First-principles data

At the r²SCAN level, W3ReN8 (No. 187) shows a volume per atom of 9.5 Å³ per atom.
According to r²SCAN, Rb2Ir2PtGe3 (No. 111) has a volume per atom of 27.2 Å³ per atom.
At the r²SCAN level, LiBaSnTaO6 (No. 146) shows a volume per atom of 13.1 Å³ per atom.
At the r2SCAN+rVV10 level, Pt7Sb (Fm-3m) shows a volume per atom of 15.7 Å³ per atom.
As measured, SO2 (Aea2) has a volume of 18.45 Å³/atom (143 K, diffraction). According to r2SCAN+rVV10, SO2 (sulfur(IV) oxide) (No. 41) has a volume per atom of 17.0 Å³ per atom.
According to r²SCAN, Mo3OS3 (R-3) has a volume per atom of 18.7 Å³ per atom.
According to r2SCAN+U, Fe2RhBO6 (No. 14) has a volume per atom of 9.7 Å³ per atom.
According to r2SCAN+rVV10, SiAs2Te4 (No. 166) has a volume per atom of 26.9 Å³ per atom.
At the r2SCAN+rVV10 level, CuTaW3Se2S6 (No. 186) shows a volume per atom of 18.7 Å³ per atom.
According to PBEsol, WPtAg (No. 129) has a volume per atom of 15.7 Å³ per atom.
At the PBEsol level, Sr4MnO6 (No. 167) shows a volume per atom of 14.1 Å³ per atom.
When ScPt3 (Pm-3m) is measured, the volume is 15.45 Å³/atom (diffraction). According to r²SCAN, L12 ScPt3 (No. 221) has a volume per atom of 15.7 Å³ per atom.
At the r²SCAN level, Hf14Os20Ga11 (No. 87) shows a volume per atom of 15.9 Å³ per atom.
At the r²SCAN level, ScHf4N4 (No. 12) shows a volume per atom of 12.8 Å³ per atom.
At the r²SCAN level, MgNb3O6 (P-62m) shows a volume per atom of 12.0 Å³ per atom.
When SrGeO3 (P-1) is measured, the volume is 15.06 Å³/atom (diffraction). At the r²SCAN level, SrGeO3 (strontium germanate) (No. 2) shows a volume per atom of 15.1 Å³ per atom.